DFT results

| Compound | Space group | Case | Method | Remark | Highest zone-center phonon frequency [cm-1] | measured |
|---|---|---|---|---|---|---|
| orthorhombic Hf$_{2}$CuGa | Amm2 | - | PBEsol | without LO-TO splitting | 251 | - |
| hexagonal-diamond Ge | P63/mmc | -1% uniaxial strain along [1-100] | r2SCAN | without LO-TO splitting | 299 | unstrained Ge (4-layer polytype, P63/mmc): highest zone-centre phonon = 299 cm⁻¹ (powder, Raman) |
| tetragonal SrCrGe | P4/nmm | - | PBEsol | not the ground state; without LO-TO splitting | 258 | - |
| rhombohedral NaTlO$_{2}$ | R3m | - | PET-OMAD-S (machine-learned potential) | without LO-TO splitting | 423 | - |
| tetragonal Sr$_{4}$AsBiO | I4mm | cell parameters taken from Sr$_{4}$PBiO | r2SCAN | without LO-TO splitting | 320 | - |
| SrZrSi2O7 | Cmcm | - | r²SCAN+D3(BJ) | without LO-TO splitting | 1217 | - |
| ScW2B4 | Immm | - | HSE06 | without LO-TO splitting | 752 | - |
| trigonal Hf$_{2}$Zr$_{2}$As | P$\bar{3}$m1 | - | HSEsol | without LO-TO splitting | 260 | - |
| orthorhombic ZrGeO$_{4}$ | C222$_{1}$ | - | MACE-MPA-0 (machine-learned potential) | without LO-TO splitting | 945 | ZrGeO4 (I41/a): highest zone-centre phonon = 802 cm⁻¹ (powder, Raman spectroscopy) |
| cubic AgCu$_{4}$In | F$\bar{4}$3m | - | PBEsol | without LO-TO splitting | 319 | - |
| tetragonal TiPdAu | I4mm | biaxially strained by -1% in the (110) plane | PET-OMAD-S (machine-learned potential) | without LO-TO splitting | 225 | - |
| orthorhombic TaV$_{2}$Si$_{6}$ | C222 | - | MACE-MPA-0 (machine-learned potential) | without LO-TO splitting | 409 | - |
| orthorhombic La$_{2}$Pt$_{4}$ZnAg$_{3}$ | C222 | biaxially strained by -1% in the (100) plane | PBEsol | without LO-TO splitting | 200 | - |
| chalcopyrite MgGeAs$_{2}$ | - | at a pressure of 4.5 GPa | PET-OMat-S+D3(BJ) (machine-learned potential) | without LO-TO splitting | 329 | - |
| tetragonal Au$_{2}$GaBS$_{4}$ | I$\bar{4}$ | - | r2SCAN | without LO-TO splitting | 587 | - |
| tetragonal SiGe$_{7}$ | P$\bar{4}$m2 | at a pressure of 8 GPa | PBEsol | without LO-TO splitting | 429 | - |
| DyRu2P2 (dysprosium ruthenium phosphide) | I4/mmm, #139 | - | PBEsol | without LO-TO splitting | 426 | - |
| orthorhombic CaZn$_{3}$O$_{4}$ | Amm2 | - | PBEsol | without LO-TO splitting | 587 | - |
| trigonal TiW$_{2}$O$_{8}$ | P$\bar{3}$m1 | cell parameters taken from HfW$_{2}$O$_{8}$ | PET-OMat-S+D3(BJ) (machine-learned potential) | without LO-TO splitting | 960 | - |
| tetragonal Cs$_{2}$CdZrO$_{4}$ | I$\bar{4}$ | - | MACE-MPA-0 (machine-learned potential) | without LO-TO splitting | 715 | - |
| rhombohedral Ag$_{3}$SbTe$_{3}$ | R3c | - | PET-OMAD-S (machine-learned potential) | without LO-TO splitting | 159 | - |
| cubic Eu$_{2}$FeH$_{6}$ | Fm$\bar{3}$m | - | PBEsol | without LO-TO splitting | 1597 | - |
| trigonal Cd$_{2}$ZnTe$_{3}$ | P3m1 | biaxially strained by +1% in the (0001) plane | r2SCAN | without LO-TO splitting | 177 | - |
| monoclinic HfTiSe$_{4}$ | C2/m | cell parameters taken from HfSnSe$_{4}$ | rVV10 | without LO-TO splitting | 219 | - |